DFT results

When Zr$_2$SnC MAX phase is calculated with LDA, the enthalpy of formation is -0.89 eV atom⁻¹. We ran HSE06 with spin-orbit coupling on K$_2$AgIn$_3$Se$_6$ (C2/c, #15) (using the r2SCAN-rVV10 relaxed structure) and found that its theoretical minimum direct energy gap is 1.99 eV. In experiments on BP (F-43m), the Debye temperature is 980 K (sphalerite, approximate, low-temperature form). We ran BEEF-vdW on zinc-blende BP (F-43m) and found that its longitudinal sound speed is 11.4 km/s, its speed of sound (shear) is 7.47 km/s and its T$_{Debye}$ is 1068 K. Measurements on Mg4Nb2O9 (P-3c1) find a = 5.161, c = 14.028 Å (diffraction). We ran PBE0 on Mg4Nb2O9 (P-3c1) and found that its unit-cell parameter a is 5.153 Å and its length of lattice vector c is 13.987 Å.